DFT results

Compound; Space group; System; Functional; Remark; Result; expt.
Ga2ZnLa; R-3m; on the lattice of LaAuGa2; GGA-PBEsol; without LO-TO splitting; highest zone-center phonon frequency 185 cm⁻¹; -
CaTl2SnSe4; I-42m; -; HSE06; -; calculated band gap 1.4 eV; -
WSSe; P-6m2; +2.4% shear strain between [1-100] and [0001]; r²SCAN+D3(BJ); -; "energy relative to the unstrained cell 0.585 meV/atom; shear stress 0.398 GPa"; -
Na3KSiCN4; Cm; -; GGA-PBEsol; doubtful; "mean electronic relative permittivity 3.508; long-wavelength refractive index (mean over directions) 1.873"; -
Rb6OTe2; P-3m1; -; r²SCAN+D3(BJ)-ATM; -; highest zone-centre vibration of the computed cell 267.8 cm⁻¹; -
Cd2SnGeP4; I-4; -; GGA-PBEsol; doubtful; "mean electronic relative permittivity 13.00; long-wavelength refractive index (mean over directions) 3.606"; -
LiSO3F; C2/m; -1.5% biaxial strain in the (001) plane; r²SCAN+D3(BJ); without LO-TO splitting; highest zone-center phonon frequency 1344 cm⁻¹; -
Ga3Al2As3P2; Cm; +2.25% shear strain between [001] and [010]; GGA-PBEsol; without LO-TO splitting; highest zone-center phonon frequency 426 cm⁻¹; -
InNi2Si2; I4/mmm; -; GGA-PBEsol; -; "Drude plasma energy (mean over directions) 6.460 eV; Drude plasma energy (in the basal plane) 6.508 eV; Drude plasma energy (along c) 6.364 eV; resistivity times mean free path, ρλ (mean over directions) 8.491 10⁻¹⁶ Ω m²; resistivity times mean free path, ρλ (in the basal plane) 8.273 10⁻¹⁶ Ω m²; resistivity times mean free path, ρλ (along c) 8.962 10⁻¹⁶ Ω m²"; -
Ti3Sn; Cmcm; -; r²SCAN+SOC; -; volume 18 Å³ per atom; -
AuGeP; P3m1; -; HSE06; -; "density of states within about 0.2 eV of the Fermi level 0.290 states/eV per atom; mean Fermi velocity 11.48 10⁵ m/s; shear modulus (Hill average) 23.62 GPa; Young's modulus (Hill average) 65.79 GPa; elastic constant C11 145.9 GPa; elastic constant C12 75.88 GPa"; -
Au4K6BrCl; I4/mmm; -; r²SCAN; -; mean electron effective mass 0.31 electron masses; -
MoTi2Nb2Ta; Cmmm; -; GGA-PBEsol; -; calculated band gap 0.0 eV; -
wurtzite cadmium telluride; P6_3mc; +4.5% shear strain between [11-20] and [1-100]; bond-order (force field); -; "energy relative to the unstrained cell 3.396 meV/atom; shear stress 0.711 GPa"; -
AuPdZr4; Cmmm; -; EAM (force field); -; "shear modulus (Hill average) 23.29 GPa; Young's modulus (Hill average) 65.75 GPa; Poisson's ratio (Hill average) 0.412; longitudinal speed of sound in a polycrystal 4.255 km/s; transverse speed of sound in a polycrystal 1.649 km/s; elastic Debye temperature 199.9 K"; -
Lu2GeMoO8; I-4; -; mTASK; -; mean electron effective mass 3.26 electron masses; -
Ge2Si3C2; R3m; at 6 GPa; r²SCAN; -; volume 14 Å³ per atom; -
Cs5AuO2Se; P4/mmm; -; r²SCAN; -; formation energy -1.2 eV per atom; -
In3ZnAg4La2; Amm2; -; HSE06; doubtful: the cell and its end members may not have kept one structure; energy of mixing from LaAg2Zn2 and LaAg2In2 in the I4/mmm structure -6.314 meV/atom; -
calcium thioaluminate; R-3m; +1.5% shear strain between [1-100] and [0001]; HSE06+D3; -; calculated band gap 2.8 eV; unstrained CaAl2S4 (Fddd): band gap 4.83 eV (single crystal, 13 K, optical absorption)
SnGe2Se6; C2/c; -; r²SCAN; -; calculated band gap 1.5 eV; -
BeCaSi2As4; I-4; -; PET-MAD-S 1.6 (machine-learned potential); -; lowest optical phonon at the zone centre (negative if imaginary) 67.72 cm⁻¹; -
Ta5Sc; P-62m; -; HSE06; -; density of states within about 0.2 eV of the Fermi level 0.777 states/eV per atom; -
Hf2PdAg; P4/mmm; on the lattice of Lu2PdAg; LDA+U; -; density of states within about 0.2 eV of the Fermi level 1.132 states/eV per atom; -
RuW3; Pm-3m; -; SevenNet-l3i5 (machine-learned potential); -; volume 16 Å³ per atom; -
Al6Pt; C2/m; -; HSE06; -; calculated band gap 0.0 eV; -
InCu4Pd; F-43m; -; r²SCAN; -; formation energy -0.1 eV per atom; -
niobium phosphide; Pnma; -; HSE06; -; calculated band gap 0.0 eV; NbP (non-centrosymmetric tetragonal, I41md): band gap 0 eV (metallic, no gap)
TaRu3Ge2; P4/mmm; -0.8% uniaxial strain along [001]; GGA-PBEsol; -; mean transverse strain 0.313 %; -
GaAu2Zr; Fm-3m; -; HSE06; -; volume 18 Å³ per atom; -
AlInCu2Au2Ti2; P-4m2; -; rVV10; -; density of states within about 0.2 eV of the Fermi level 0.560 states/eV per atom; -
Ta2Ru; P-3m1; -; PBEsol+DMFT; -; "largest lasting moment of a d shell in the paramagnet 0.000 μB; largest instantaneous moment of a d shell 1.504 μB; mass enhancement of the quasiparticles 1.038"; -